Computed values

We ran r2SCAN+U on MnAl2O4 (Pnma) and found that its magnetization M is 0.00 μ_B/atom.
We ran PBEsol, with the gap widened to HSE06's on CaBiSbO$_6$ (P312) (carriers: electrons) and found that its optical dielectric constant ε$_∞$ with the gap opened to match HSE06 is 3.6 and its static permittivity ε$_s$ (HSE06-corrected band gap) is 10.3.
We ran r²SCAN on MgAlO(BO$_3$) (C2/m) and found that its calculated band gap E$_g$ is 5.89 eV.
When Dy$_4$CrMn$_3$BeB$_{15}$ (Pm) is calculated with r²SCAN (remark: 4f moments left out), the maximum on-site magnetic moment is 2.26 μB, the spontaneous magnetization is 0.00 T, the abs(P(E$_F$)) is 0.00 % and the energy of the lowest non-ferromagnetic order relative to the ferromagnetic state is -63 meV per magnetic atom.
When rhombohedral C3S (R3m) is calculated with r²SCAN, the ρ$_{calc}$ is 3.09 g/cm^3, the decomposition energy ΔE$_d$ (compound minus competing phases) is 52 meV/atom and the cohesive energy of the solid is 6.04 eV atom⁻¹. In the lab, it shows a density of 3.22 g/cm³ (rhombohedral).
When PtPbO2 (Pccm, orthorhombic) is calculated with r2SCAN+rVV10, the magnetization M is 0.00 μ_B/atom.
We ran r2SCANh on mercury titanate (R$\bar{3}$) and found that its magnetization M is 0.00 μ_B/atom.
When C15 ZrFe2 (Fd-3m) is calculated with r²SCAN, the magnetization M is 1.19 μ_B/atom. In experiments on ZrFe2 (Fd-3m), the net moment is 1.15 μB/atom (at 4.2 K, from the saturation magnetisation, on a single crystal).
We ran r²SCAN on the (10$\bar{1}$4) Hf$_3$TaBe$_4$Ge$_4$ surface (P$\bar{3}$m1) and found that its γ$_{surf}$ is 1.55 J m-2.
When germanium(IV) sulfide (P4$_2$/nmc) is calculated with r2SCAN+D4, the shear elastic modulus is 19 GPa and the modulus of elasticity in tension is 47 GPa. Experimentally, GeS2 (amorphous) has a shear modulus of 6.06 GPa (glass, listed for glass transition range) and a Young's modulus of 20 GPa.
We ran HSE06, with r2SCAN's spin-orbit correction on Y2CS (P63/mmc) (wavelength: 850, thickness: 600, diameter: 5, bias: 1.2, gap: HSE06, bands: hse06) and found that its calculated bandgap of the photodiode absorber is 0.66 eV.
When InSbS$_3$ (Pnma) is calculated with r2SCAN+rVV10, the atomic volume is 23.7 Å³/atom.
When HgCdO$_2$ (R$\bar{3}$m) is calculated with HSE, the magnetization M is 0.00 μ_B/atom.
We ran r2SCAN+rVV10 on GeAs$_2$S (Pmn2$_1$) and found that its magnetization M is 0.00 μ_B/atom.
We ran HSE on CaMg2H6 (P-31m) and found that its calculated band gap E$_g$ is 4.39 eV.
We ran the bands' velocities (r2SCAN, with PBEsol's spin-orbit correction) on Sc$_5$Sn$_3$O (P6$_3$/mcm) (spin-orbit: if heavy) and found that its plasma energy ħω_p calculated with r2SCAN, including any SOC shift is 1.63 eV.